With r2SCAN+rVV10, we obtain for the (100) surface plane of LiFeP (space group P4/nmm) (5.5 Å thick) (remark: doubtful: it includes the strain energy of another functional's geometry) a surface energy of 1.93 J/m2.
Calculations on the (101̄0) surface plane of Sc₂GaN₃ (space group P3̄m1) (10.8 Å thick) with LAK (remark: doubtful: it includes the strain energy of another functional's geometry) yield a surface energy of 3.01 J/m2.
In the lab, Mo (Im-3m) shows a mean surface energy of 3 J/m². With PBE, we obtain for the (001) surface of Mo (space group Im-3m) (4.7 Å film) a surface energy of 3.43 J/m2.
Calculations on the (110) surface plane of TaCo₂Ag (space group Fm3̄m) (6.4 Å thick) with EAM (force field) yield a surface energy of 1.51 J/m2.
Calculations on the (100) surface plane of tetragonal rutile vanadium(IV) oxide (4.5 Å thick) with PBE (remark: doubtful: it includes the strain energy of another functional's geometry) yield a surface energy of 0.69 J/m2.
With MACE-MPA-0+D3(BJ) (machine-learned potential), we obtain for the (100) surface plane of cadmium metastannate (CdSnO₃) (space group C2/m) (17.4 Å thick) a surface energy of 0.85 J/m2.
With PBEsol, we obtain for the (11-20) surface of HgZnTe2 (space group P3m1) (4.4 Å film) a surface energy of 0.17 J/m2.
With PBE, we obtain for the (010) surface plane of NiCu₅ (space group C2/m) (3.6 Å thick) a surface energy of 1.62 J/m2.
Calculations on the (110) surface plane of α′-CoFe (6.0 Å thick) with PBE yield a surface energy of 2.32 J/m2.
With PET-OMat-S+D3(BJ) (machine-learned potential), we obtain for the (101̄0) surface plane of ordered Sc₀.₅Al₀.₅N (space group R3̄m) (5.2 Å thick) a surface energy of 3.21 J/m2.
With CHGNet 0.3.0 (machine-learned potential), we obtain for the (112̄0) surface plane of PtCoOSe (space group R3m) (4.6 Å thick) a surface energy of 0.36 J/m2.
With PBEsol, we obtain for the (100) surface plane of theta-Al₂Cu (space group I4/mcm) (6.0 Å thick) a surface energy of 1.48 J/m2.
Calculations on the (100) surface plane of h-TiAl₂ (7.8 Å thick) with PBE (remark: doubtful: it includes the strain energy of another functional's geometry) yield a surface energy of 1.82 J/m2.
With PBE, we obtain for the (100) surface of Pb3SSeTe (space group I4mm) (8.7 Å film) (remark: doubtful: it includes the strain energy of another functional's geometry) a surface energy of 0.14 J/m2.
Calculations on the (112̄0) surface plane of aluminium diboride (AlB₂) (space group P6/mmm) (6.0 Å thick) with LDA (remark: doubtful: it includes the strain energy of another functional's geometry) yield a surface energy of 2.53 J/m2.
Calculations on the (112̄0) surface plane of ordered MgS₀.₅Se₀.₅ (space group R3m) (14.2 Å thick) with LDA yield a surface energy of 0.62 J/m2.
Calculations on the (112̄0) surface plane of ordered In₀.₅Sc₀.₅N (space group P3m1) (3.5 Å thick) with PBEsol yield a surface energy of 1.41 J/m2.
Calculations on the (11-20) surface of WC-type NbN (space group P-6m2) (8.9 Å film) with PBE yield a surface energy of 2.88 J/m2.
Calculations on the (100) surface of RuRh (space group C2) (12.6 Å film) with r2SCAN (remark: doubtful: it includes the strain energy of another functional's geometry) yield a surface energy of 2.90 J/m2.
With MACE-MPA-0 (machine-learned potential), we obtain for the (112̄0) surface plane of 2H-copper(I) aluminate (space group P6₃/mmc) (4.3 Å thick) a surface energy of 1.38 J/m2.
With PBEsol, we obtain for the (112̄0) surface plane of HfNbCN (space group R3m) (9.5 Å thick) a surface energy of 3.08 J/m2.
With PBEsol, we obtain for the (100) surface of ScAlO3 (space group C2/m) (12.3 Å film) a surface energy of 0.61 J/m2.
With PBEsol, we obtain for the (112̄0) surface plane of AlBN₂ (space group P3m1) (4.3 Å thick) a surface energy of 1.64 J/m2.
With CHGNet 0.3.0 (machine-learned potential), we obtain for the (112̄0) surface plane of ferroelectric lithium metatantalate (7.6 Å thick) a surface energy of 1.03 J/m2.
With rSCAN, we obtain for the (110) surface plane of Na₂BrF (space group P4/mmm) (14.0 Å thick) (remark: doubtful: it includes the strain energy of another functional's geometry) a surface energy of -0.05 J/m2.
Calculations on the (110) surface plane of YScN₂ (space group P4/mmm) (7.1 Å thick) with PET-OMat-S (machine-learned potential) yield a surface energy of 0.97 J/m2.
Calculations on the (112̄0) surface plane of PtCoO₂ delafossite (8.4 Å thick) with PBE (remark: doubtful: it includes the strain energy of another functional's geometry) yield a surface energy of 1.61 J/m2.
Calculations on the (11-20) surface of Ga3AsSb2 (space group P3m1) (6.4 Å film) with PBE yield a surface energy of 0.48 J/m2.
Calculations on the (010) surface plane of Li₂Ga₂Se₃S (space group Cm) (3.9 Å thick) with SevenNet-l3i5 (machine-learned potential) yield a surface energy of 0.14 J/m2.
Calculations on the (100) surface of MgSiO3 (space group C2/m) (6.3 Å film) with PBE yield a surface energy of 0.11 J/m2.
With PBEsol, we obtain for the (010) surface plane of Au₃Ag (space group C2/m) (7.2 Å thick) a surface energy of 1.23 J/m2.
Calculations on the (110) surface plane of SrCaPBr (space group P4/mmm) (6.1 Å thick) with LDA (remark: doubtful: it includes the strain energy of another functional's geometry) yield a surface energy of 0.41 J/m2.